DFT results

Compound; Space group; System; Method; Result; observed
chalcopyrite AGSe; I-42d, no. 122; p-type conduction; HSE06+SOC; "highest power factor over relaxation time (300 K) 8.7 ×10¹⁰ W/(m K² s); highest power factor over relaxation time (600 K) 27 ×10¹⁰ W/(m K² s); highest power factor over relaxation time (900 K) 43 ×10¹⁰ W/(m K² s)"; -
monoclinic cesium diuranate (Cs2U2O7); C2/m, no. 12; p-type conduction; HSE06+SOC; "Seebeck coefficient at 900 K (doping 1e+18 per cm³) 718 μV/K; Seebeck coefficient at 900 K (doping 1e+19 per cm³) 520 μV/K; Seebeck coefficient at 900 K (doping 1e+20 per cm³) 322 μV/K; Seebeck coefficient at 900 K (doping 1e+21 per cm³) 130 μV/K"; -
shandite Co3In2S2; -; -; r2SCAN meta-GGA; "mean linear thermal expansion at 300 K 14.9 ppm/K; fully quasi harmonic thermal expansion at 300 K 16.6 ppm/K; mean Gruneisen parameter at 300 K 1.60; thermal pressure at 300 K 3.8 MPa/K; zero point swelling 0.59 % of volume; volume at 300 K 16.12 Å³/atom"; volume = 15.93 Å³/atom (diffraction)
Rb2Li14Pb3O14; Immm; at 300 K; r2SCAN meta-GGA; "lattice thermal conductivity 2.3 W/(m K); isotopically pure lattice thermal conductivity 2.3 W/(m K); lattice thermal conductivity in 100 nm grains 1.7 W/(m K); lattice thermal diffusivity 0.83 mm²/s; isochoric heat capacity 2.81 MJ/(m³ K); heat capacity weighted anharmonic linewidth percent of frequency 4.3"; -